| Formula | Symmetry | Case | experiment | Method | Remark | Result |
|---|---|---|---|---|---|---|
| ordered CdS₀.₇₅Se₀.₂₅ | Cm | - | - | Stillinger-Weber (force field) | - | volume 25.5 Å³ per atom |
| 6R-CaSi₂ | R3̄m | (112̄0) face, 7.7 Å thick film | - | RPBE | doubtful: it includes the strain energy of another functional's geometry | surface energy 0.83 J/m² |
| PtHgPb4 | I422 | (100) surface, 11.3 Å film | - | revPBE | - | work function 3.67 eV |
| La₄BiSb₃ | Pm3̄m | - | - | PBE0 | - | computed widest gap near the Fermi level 1.069 eV; computed gap between filled and empty levels 1.069 eV |
| CrMnAs₂ | - | slab model of the (010) surface, ~12 Å thick, indexed on the ordered crystal's axes, outermost Cr replaced by Fe | - | DFT-r2SCAN | doubtful | work function 3.86 eV |
| AlN | - | (101̄0) face, 13.6 Å thick film | bulk AlN (P63mc): band gap = 6.1 eV | HSE06@PBE | - | computed smallest direct gap 4.109 eV |
| MoSSe | P3m1 | 2D form, 5-layer stack | - | r²SCAN+D3(BJ) | doubtful | electron affinity 3.81 eV |
| LiYGa₄ | P6̄m2 | (112̄0) face, 8.7 Å thick film | - | SevenNet-0 (machine-learned potential) | - | surface energy 0.77 J/m² |
| CuPt-ordered In₀.₅Ga₀.₅P | - | (112̄0) face, 7.9 Å thick film | bulk In0.5Ga0.5P (CuPt-ordered, R3m): band gap = 1.8 eV (298 K, approximate, spontaneously ordered sample) | HSE06@PBE | - | computed band gap 1.49 eV |
| BiPO₄ | Cmcm | (001) face, 7.2 Å thick film | - | DFT-r2SCAN | - | surface energy 0.39 J/m² |
| YPO₄ | - | slab model of the (100) surface, ca. 10 Å thick, outermost oxygen exchanged for sulfur | - | PBE0@PBE | - | electron affinity 1.80 eV |
| Zr₂CN | P4/mmm | (110) face, 7.0 Å thick film | - | DFT-PBE | - | work function 2.96 eV |
| VCo₂NiSi₂ | Pmn2₁ | - | - | MACE-MPA-0 (machine-learned potential) | - | formation energy -0.50 eV per atom |
| SrPbF₄ | R3̄m | (112̄0) face, 6.3 Å thick film | - | DFT-PBE | - | electron affinity 1.52 eV |
| InBP2 | R3m | Sn substituting for In, 1 in 7 | - | DFT-PBEsol | - | lattice constant a 3.614 Å; lattice constant c 18.90 Å; mean distance from the doped site to its 4 nearest neighbours 2.473 Å; change in volume per atom -0.253 % |
| InP | - | (110) face, 12.6 Å thick film | electron affinity = 4.4 eV ((110) face, derived from the photoelectric threshold) | PBE0@PBE | - | electron affinity 3.67 eV |
| TiTaGe2Si2 | F222 | - | - | DFT-PBEsol | - | density of states within about 0.4 eV of the Fermi level 0.308 states/eV per atom |
| SiO₂ | P2₁ | (100) face, 13.0 Å thick film | SiO2 (phase not stated): mean surface energy = 0.287 J/m² (surface free energy in vacuo) | PET-OMAD-S (machine-learned potential) | - | surface energy 1.67 J/m² |
| Ca₃In₂As₄ | Pnnm | neutral vacant As site (VAs) (7-fold site), relative to the pure elements, supercell of 36 atoms | - | PET-OMat-S (machine-learned potential) | - | formation energy 1.73 eV |
| BiSbTe₃ | R3m | 2D form, 1-layer | - | PBE+D3 | - | computed smallest direct gap 1.040 eV |
| In2Al2As3Sb | R3m | neutral Sb vacancy, 32-atom cell | - | DFT-PBEsol | doubtful | net spin moment of the cell 0.498 μB; largest spin moment on one atom 0.031 μB |
| ordered CdS₀.₅Se₀.₅ | P4̄m2 | neutral S on the Se site (SSe), (001) biaxial strain ε = +1.5%, 32-atom cell, relative to the pure elements | - | DFT (LDA) | doubtful: it includes the strain energy of another functional's geometry | formation energy -0.22 eV |
| ScMo₂Ga₄ | I4/mmm | (101) face, 8.2 Å thick film | - | DFT-PBEsol | - | mean distance to the nearest neighbour 2.596 Å; distance between the film's outermost nuclei 6.765 Å; shortest distance between two atoms 2.432 Å |
| VTaC₂ | P4/mmm | substitutional B on the C site (B_C) (next to 4 Ta and 2 V), 1 of 16 replaced | - | DFT-PBEsol | doubtful | substitution energy 0.35 eV |
| AlGa2PAs2 | P1 | - | - | PET-MAD-S 1.6 (machine-learned potential) | - | longitudinal speed of sound in a polycrystal 5.385 km/s; transverse speed of sound in a polycrystal 3.119 km/s; elastic Debye temperature 367.8 K |
| 2H graphite (C) | - | - | volume = 8.82 Å³/atom (diffraction) | DFT (LDA) | - | volume 8.6 Å³ per atom |
| CaAg₃ | Pm3̄m | - | - | DFT-r2SCAN | - | formation energy -0.11 eV per atom |
| La2Au2SnAs | P-6m2 | (11-20) surface, 4.7 Å film | - | DFT-PBE | doubtful | density of states within about 0.2 eV of the Fermi level 0.445 states/eV per atom |
| ZnSnO₃ | C2/m | - | - | DFT-PBEsol | - | mean electron effective mass 0.17 electron masses |
| ReTe2 | Pa-3 | - | - | optB88-vdW | doubtful | density of states within about 0.4 eV of the Fermi level 0.992 states/eV per atom |
| In₃Ga₂As₄Sb | Imm2 | (100) face, 6.4 Å thick film | - | DFT-PBEsol | - | electron affinity 4.66 eV |
| gamma-LiAlO₂ | - | (001) face, 4.7 Å thick film | - | DFT-PBEsol | - | computed band gap 3.50 eV |